Ta2O5 in I4/mmm by PBEsol => theoretical density 5.551 g/cm3, mean NN distance 1.909 Å, lattice parameter a 5.251 Å, c 9.588 Å, min. NN distance for Ta 1.887 Å; vs experiment: Ta2O5 (α (tetragonal)): density = 8.37 g/cm³ (296 K)
TaMo2CN2 in P-6m2 by PBEsol => theoretical density 11.16 g/cm3, mean NN distance 2.182 Å, lattice parameter a 2.896 Å, c 8.460 Å, mean bond length between the Mo site and its 6 nearest neighbours 2.180 Å
AsGaB2N4 in Pm by PBEsol => theoretical density 5.244 g/cm3, mean NN distance 1.681 Å, lattice parameter a 4.872 Å, unit-cell parameter b 2.761 Å, c 5.262 Å, β angle of the conventional unit cell 96.11 °
gamma-AgI, +1.5% (001) biaxial strain by PBE => theoretical density 5.324 g/cm3, mean NN distance 2.877 Å, smallest first-neighbour distance of iodine 2.877 Å, longest center-to-vertex distance in the I coordination polyhedron 2.877 Å, relative change in the (001) interplanar spacing -2.353 %; vs experiment: unstrained AgI (sphalerite, F-43m): density = 5.67 g/cm³
MgBaAs in I4/mmm by PBE => theoretical density 4.023 g/cm3, mean NN distance 2.817 Å, c 15.23 Å, average first-shell bond length around the Mg site 2.553 Å
Ga8Te3Se2S3 in P4mm by PBE => theoretical density 5.084 g/cm3, mean NN distance 2.839 Å, lattice parameter a 3.380 Å, c 34.16 Å, average first-shell bond length around the Ga site 3.241 Å
PbCaP in P-6m2 by PBE => theoretical density 5.619 g/cm3, mean NN distance 3.005 Å, lattice parameter a 4.816 Å, c 4.094 Å, mean bond length between the Ca site and its 12 nearest neighbours 3.453 Å
Bi2YbO4Cl in P4/mmm by PBE => theoretical density 8.308 g/cm3, mean NN distance 2.392 Å, lattice parameter a 3.899 Å, c 9.076 Å, mean bond length between the Yb site and its 8 nearest neighbours 2.398 Å; vs experiment: a = 3.827, c = 8.856 Å
zinc blende BiGa in F-43m by PBEsol => theoretical density 7.292 g/cm3, mean NN distance 2.742 Å, lattice parameter a 6.332 Å, mean bond length between the Bi site and its 4 nearest neighbours 2.742 Å
zinc-blende GaN in F-43m, +3% biaxial strain in the (001) plane by PBEsol => theoretical density 5.963 g/cm3, mean NN distance 1.965 Å, smallest first-neighbour distance of gallium 1.965 Å, longest center-to-vertex distance in the Ga coordination polyhedron 1.965 Å, relative change in the (001) interplanar spacing -3.403 %; vs experiment: unstrained GaN (zincblende, F-43m): density = 6.095 g/cm³
Nb3VHf2N6 in P3m1 by LDA => theoretical density 10.38 g/cm3, mean NN distance 2.162 Å, lattice parameter a 3.080 Å, c 15.00 Å, mean bond length between the V site and its 6 nearest neighbours 2.093 Å
HfPbSi2O8 in Pmmm by PBE => theoretical density 7.150 g/cm3, mean NN distance 1.908 Å, lattice parameter a 3.013 Å, unit-cell parameter b 6.554 Å, c 6.701 Å, mean bond length between the Hf site and its 6 nearest neighbours 2.034 Å
theta-TaN in P-6m2 by PBEsol => theoretical density 15.19 g/cm3, mean NN distance 2.218 Å, lattice parameter a 2.926 Å, c 2.873 Å, min. NN distance for Ta 2.218 Å; vs experiment: a = 2.94, c = 2.89 Å (single crystal, single-crystal XRD); TaN (phase not stated): density = 13.7 g/cm³ (bulk)
FeB in Cmcm by PBE => theoretical density 6.901 g/cm3, mean NN distance 1.971 Å, lattice parameter a 2.894 Å, unit-cell parameter b 7.527 Å, c 2.946 Å, min. NN distance for Fe 2.138 Å; vs experiment: a = 2.951, b = 7.564, c = 2.953 Å (powder, X-ray diffraction, on the paper's own axes); FeB (Pnma): density = 6.75 g/cm³
MoVN2 in P-6m2 by PBEsol => theoretical density 7.957 g/cm3, mean NN distance 2.088 Å, lattice parameter a 2.832 Å, c 5.256 Å, mean bond length between the V site and its 6 nearest neighbours 2.078 Å
AgZrSiAs in P4/nmm by PBEsol => theoretical density 7.237 g/cm3, mean NN distance 2.699 Å, lattice parameter a 3.732 Å, c 9.954 Å, mean bond length between the Ag site and its 8 nearest neighbours 2.709 Å